We ran DFT (PBE) on CdHgZn₂S₄ (P3m1, no. 156) and found that its calculated smallest direct gap is 0.649 eV.
When bismuth monotelluride (F4̄3m, no. 216) is calculated with PET-OMat-S (machine-learned potential) (remark: doubtful: it includes the strain energy of another functional's geometry), the formation energy is 0.20 eV per atom. Measurements on BiTe (P-3m1) find a formation enthalpy of -34 kJ/mol (298 K, EMF of concentration cells).
We ran DFT (LDA) on L10 NiFe ((001)-plane biaxial strain: +2.4%, cell clamped out of plane) and found that its magnetic moment is 1.59 μB per atom. Measurements on unstrained Fe0.5Ni0.5 (alloy, Fm-3m) find a saturation moment per atom of 1.65 μB (magnetisation).
We ran PBE+U on Cu2S (Pn-3m) and found that its calculated smallest direct gap is 2.318 eV. When Cu2S (γ (chalcocite), P21/c) is measured, the smallest direct gap is 1.7 eV (film, 300 K, transmission and reflection).